| Compound | Symmetry | Case | Functional | Remark | Result | experiment |
|---|---|---|---|---|---|---|
| ordered Ge0.375Si0.625 | P3m1 | ε_biax = -2% in the (0001) plane | PBE+rVV10L | - | volume 20.8 Å3/atom | - |
| anti-CdI2-type Ti2O | P-3m1 | +1% biaxial strain in the (0001) plane | r2SCAN+rVV10 | - | mean density of states in a window of roughly ±0.2 eV centred on E_F 0.333 states/eV per atom | - |
| sodium aluminum phosphide Na3AlP2 | C2/c | ε_biax = -3% in the (001) plane | PBEsol | doubtful: it relaxed to a cell whose proportions differ from the given one's by over 8% | effective mass of electrons 0.49 m_e | - |
| AgPdCuBi intermetallic | P3m1 | - | PBEsol | - | volume 18.4 Å3/atom | - |
| TiCoCu2 intermetallic | Pmmm | - | PBE | - | E_form -0.02 eV/atom | - |
| Na2Nb2O3S3 | R3 | - | PBE | - | volume 17.1 Å3/atom | - |
| Co3Pt2Cu3 | P4mm | - | LDA | - | mean density of states in a window of roughly ±0.2 eV centred on E_F 0.907 states/eV per atom; degree of spin polarisation around E_F -52.32 %; max. atomic spin moment m_s 1.630 μB | - |
| Mg3ZnO4 | R-3m | - | PBE | - | E_form -2.37 eV/atom | - |
| TiTaGe2Si2 | F222 | - | PBEsol | - | mean density of states in a window of roughly ±0.2 eV centred on E_F 0.284 states/eV per atom | - |
| YGe2SbTe5 | P3m1 | (0001) in-plane biaxial strain of +1.5%, no out-of-plane cell relaxation | GLLB-SC | - | calculated bandgap energy 0.88 eV | - |
| Ba2LaFe3O7 | Fmmm | - | r2SCAN | - | max. atomic spin moment m_s 3.890 μB | - |
| wurtzite BSb | - | - | PBEsol | - | crystal density 6.160 g/cm^3; average nearest-neighbor distance 2.260 Å; lattice constant a 3.684 Å; length of lattice vector c 6.081 Å; average distance from the Sb site to its 4 nearest neighbors 2.264 Å | - |
| Ni3Cu3Sn2 | Pm | - | PBEsol | - | minimum first-shell coordination distance d_min of Ni 2.534 Å; distance from Ni to its farthest first-shell neighbor 2.827 Å | - |
| Ti8Al4CN3 | P-3m1 | ε_biax = -2% in the (0001) plane | PBEsol | - | volume 12.7 Å3/atom | - |
| cubic BaZrO3 | - | - | HSE06 | - | calculated minimum direct band gap 4.957 eV | smallest direct gap = 4.89 eV (cubic perovskite, UV-visible transmittance) |
| rubidium cobalt germanide Rb4Co7Ge2 | R-3m | - | PBE | - | E_form 0.56 eV/atom | - |